DFT results

GaNiMo (#107), lattice parameters set to TaNiGa values by LDA → density of states within about 0.2 eV of the Fermi level 0.648 states/eV per atom, mean Fermi velocity 3.656 10⁵ m/s
SnLaSbO6 (#149) by PBEsol → lowest optical phonon at the zone centre (negative if imaginary) 123.7 cm⁻¹, mean electronic relative permittivity 4.049, mean lattice thermal conductivity at 300 K 7.594 W/(m K), lattice thermal conductivity across the c axis at 300 K 8.451 W/(m K), lattice thermal conductivity along the c axis at 300 K 5.881 W/(m K), mean lattice thermal conductivity at 300 K with a single isotope of each element 7.638 W/(m K)
Al4GaSb5 (#8) by HSE06 → formation energy -0.28 eV/atom
NaBaP (P-62m) by LDA → formation energy -0.83 eV/atom
Sn2CGe (#160) by mBEEF (remark: doubtful: it includes the strain energy of another functional's geometry) → formation energy 0.66 eV/atom
Ga3InNP2As (#25) by HSE03 → volume 19.6 Å³/atom
Cu2LiNaBr4 (#23) by HSE06 → formation energy -1.09 eV/atom
TaMo2Ga (P4/mmm) by HSE06 → theoretical band gap 0.00 eV
TaW2Nb (C2/m), on the lattice of TaW2Mo by HSE06 → theoretical band gap 0.00 eV
V10TaZr (#12) by LDA → density of states within about 0.4 eV of the Fermi level 1.631 states/eV per atom
Pt6AuAs (Fm-3m), on the lattice of Pt6AuSb by SCAN+rVV10 → density of states within about 0.2 eV of the Fermi level 0.902 states/eV per atom
rhombohedral elemental antimony by PBEsol → volume 30.0 Å³/atom [experimental value: volume 29.96 Å³/atom (4 K, diffraction)]
CoMg5 (#123) by SCAN → formation energy 0.10 eV/atom
SnZrPb2O7 (C2) by HSE06 → theoretical smallest direct gap 1.949 eV
LiAlGe (F-43m) by PBEsol → density of states within about 0.2 eV of the Fermi level 0.031 states/eV per atom, shear modulus (Hill average) 52.32 GPa, Young's modulus (Hill average) 121.6 GPa, elastic constant C11 121.2 GPa, elastic constant C12 29.47 GPa, elastic constant C44 57.13 GPa
Pt2SeS (Fmmm), -2.25% uniaxial strain along [100] by rev-vdW-DF2 → volume 20.2 Å³/atom
Zn3MgO4 (#215), uniaxial [001] strain of -4.5% by MACE-MPA-0 (machine-learned potential) → energy relative to the unstrained cell 4.230 meV/atom, uniaxial stress, positive in tension -2.179 GPa
GaBiO3 (#8), +1% (001) biaxial strain by r²SCAN → volume 13.2 Å³/atom
anti-Ruddlesden–Popper Bi2Ca4O, under +4.5% shear between [001] and [110] by r²SCAN → energy relative to the unstrained cell 4.790 meV/atom, shear stress 1.296 GPa
VSe2 (vanadium(IV) selenide) (#160), at 1 GPa by rVV10 → density of states within about 0.2 eV of the Fermi level 0.420 states/eV per atom, mean Fermi velocity 1.675 10⁵ m/s, spin polarisation near the Fermi level -62.54 %, largest spin moment on one atom 0.896 μB
BiPd4Zr3As3 (#23) by GW (G0W0@r²SCAN) → theoretical band gap 0.91 eV
ZnAg2SiS4 (#82), uniaxial [110] strain of -0.8% by HISS → lowest optical phonon at the zone centre (negative if imaginary) 41.27 cm⁻¹
Zr2WTaC4 (#10) by OFR2 → density of states within about 0.2 eV of the Fermi level 0.304 states/eV per atom
TiHf3CN3 (#123) by PBEsol → formation energy -1.67 eV/atom
Hf3N4 (trihafnium tetranitride) (#12) by PET-OMat-S (machine-learned potential) → volume 13.2 Å³/atom [experimental value: Hf3N4 (I-43d): volume 10.75 Å³/atom (diffraction)]
Ir7Zr (#225) by PBEsol → bulk modulus 340 GPa
TaV7W2Cr2 (I4mm) by PBEsol → volume 13.5 Å³/atom
La3Y3MgIn2Al3 (Imm2) by r²SCAN+SOC → density of states within about 0.4 eV of the Fermi level 0.515 states/eV per atom, energy of mixing from LaYInAl and LaYMgAl in the F-43m structure -5.517 meV/atom
SnZnAgCuS4 (#82) by r²SCAN → volume 21.3 Å³/atom
Mg2Mn2S3Se (R3m) by r²SCAN+rVV10 (remark: not the ground state) → formation energy -1.34 eV/atom
Sr3Al2O6 (tristrontium aluminate) (#139), +1.6% (001) biaxial strain by r²SCAN → volume 13.2 Å³/atom
Nb2RuZn (P4/mmm) by r²SCAN+SOC → volume 16.0 Å³/atom